Simulation summary

When CaCl4Ge in C2/m, No. 12 is calculated with r2SCAN+rVV10, the density ρ is 2.675 g/cc, the average nearest-neighbor distance is 2.684 Å, the cell length a is 13.41 Å, the lattice constant b is 3.975 Å, the lattice constant c is 6.903 Å and the interaxial angle β in the conventional cell is 120.9 degrees.
We ran DFT-HSE06 on Cl6LiNaSn2 in R3, No. 146 and found that its conduction-band effective mass is 1.16 m0.
We ran PBEsol+DMFT on SrRu2Ge2 in I4/mmm and found that its largest lasting magnetic moment of any d shell in the paramagnetic regime is 0.072 μ_B, its instantaneous d-shell moment (maximum over sites) is 1.437 μ_B and its quasi-particle mass in units of the bare band mass is 1.117.
When Sc6RuTe2 in P-62m is calculated with DFT-r2SCAN, the cell volume per atom is 22 Å³ per atom.
We ran DFT-r2SCAN on Al6GaN8Sc in P3m1, No. 156 and found that its median ħω of optical transitions is 8.726 eV.
When CdCoCsH6 in P312, No. 149 (at 9 gigapascals) is calculated with DD-r2SCANH (remark: doubtful: the k-points may have missed a band edge, or a crossing of bands), the calculated energy band gap is 4.1 eV.
When AlCoCu in P3m1, No. 156 is calculated with DFT (LDA), the net spin moment is 0.5 μB per atom.
We ran DFT-HSE06 on Ag5Mg4Zr in P4/mmm, No. 123 (biaxial ε∥ = +1%, (110) plane) and found that its DOS within ~0.2 eV of EF is 0.354 states/eV per atom.
We ran LDA+U on CaCl4Mn in P2/m, No. 10 and found that its maximum spin magnetic moment on a single atom is 4.622 μ_B.
We ran PBEsol+DMFT on Al4CoCu2 in R-3m, No. 166 and found that its largest lasting magnetic moment of any d shell in the paramagnetic regime is 0.368 μ_B, its instantaneous d-shell moment (maximum over sites) is 1.398 μ_B and its quasi-particle mass in units of the bare band mass is 1.454.
We ran DFT (LDA) on Cu2Pd4SiY in R-3m, No. 166 (biaxial ε∥ = -1.5%, (0001) plane) and found that its DOS within ~0.2 eV of EF is 0.468 states/eV per atom.
When C2SeSn4Te in P-6m2, No. 187 (at 6 gigapascals) is calculated with DFT-r2SCAN, the volume change is -6.088 %.
When GeS (Pnma) is measured, the smallest direct gap is 1.7 eV (single crystal, 20 K, photoreflectance). We ran DFT-HSE06 on orthorhombic GeS in Pnma and found that its calculated minimum vertical band gap is 1.726 eV and its median ħω of optical transitions is 4.922 eV.
We ran DFT-r2SCAN on CdHgMg2SeTe3 in Pm, No. 6 and found that its heat of formation is -0.8 eV per atom.
We ran AM05 on Pt3PdNi4 in Pmm2 and found that its net spin moment is 0.5 μB per atom.
When NbTa5Mo6 in Immm (at 3 GPa) is calculated with BEEF-vdW, the DOS within ~0.4 eV of EF is 0.740 states/eV per atom.